SG4 gives orthorhombic Zr$_{2}$MnCu (space group Immm) (+3% (001) biaxial strain, out-of-plane dimension fixed) a D(E) averaged from about 0.4 eV below to about 0.4 eV above E$_{F}$ of 0.974 states/eV per atom, an E$_{strain}$ of 26.45 meV/atom and an average in-plane stress (tensile positive) of 8.496 GPa. r2SCAN+rVV10 gives tetragonal VNi (space group I4$_{1}$/amd) a volume of 11.8 Å^3/atom. HSE06+D3 predicts that triclinic PbH$_{3}$F$_{2}$NOS (space group P$\bar{1}$) (0.5 GPa) has a crystallographic density D$_{x}$ of 3.967 g/cm³, an avg. NN distance r$_{NN}$ of 1.593 angstrom and a mean distance between the lead site and the 3 closest atoms of 1.730 angstrom. hybrid DFT (HSE06) gives WC-type MoC (+2% [1$\bar{1}$00] uniaxial strain) a D(E) averaged from about 0.2 eV below to about 0.2 eV above E$_{F}$ of 0.160 states/eV per atom and a ⟨v$_{F}$⟩ of 6.217 10⁵ m/s. PET-MAD-S 1.6 (machine-learned potential) predicts that orthorhombic CdAlBr$_{5}$ (space group Immm) has an E$_{form}$ of -1.05 eV/atom. DFT (PBEsol) predicts that Ni4In (space group Imma) has an E$_{form}$ of -0.02 eV/atom. HSE06+D3(BJ) gives triclinic C$_{8}$H$_{7}$BrO$_{2}$ (space group P$\bar{1}$) (2 GPa) a volume of 9.4 Å^3/atom. When C8H7BrO2 (P-1) at ambient pressure is measured, the volume is 10.70 Å³/atom (173 K, diffraction). rVV10 gives monoclinic C$_{2}$H$_{3}$N (space group P2$_{1}$/c) (3 GPa) a m$_{e}$* of 1.56 m_e. LAK gives monoclinic Cd$_{3}$Sn$_{3}$S$_{4}$Se$_{2}$ (space group C2/m) a calculated energy band gap of 0.51 eV. DFT (PBEsol) predicts that tetragonal CeIrSn$_{3}$ (space group I4mm) has a D(E) averaged from about 0.2 eV below to about 0.2 eV above E$_{F}$ of 2.152 states/eV per atom, a spin polarisation in the vicinity of the Fermi level of 80.89 % and a maximum local spin moment of 0.907 μB. DFT (r2SCAN) predicts that monoclinic NaRuO$_{3}$ (space group P2$_{1}$/m) has a magnetic moment per atom of 0.20 μ_B/atom. DFT (LDA) predicts that tetragonal Cu$_{5}$Pt$_{3}$ (space group P4/mmm) has a D(E) averaged from about 0.2 eV below to about 0.2 eV above E$_{F}$ of 0.578 states/eV per atom.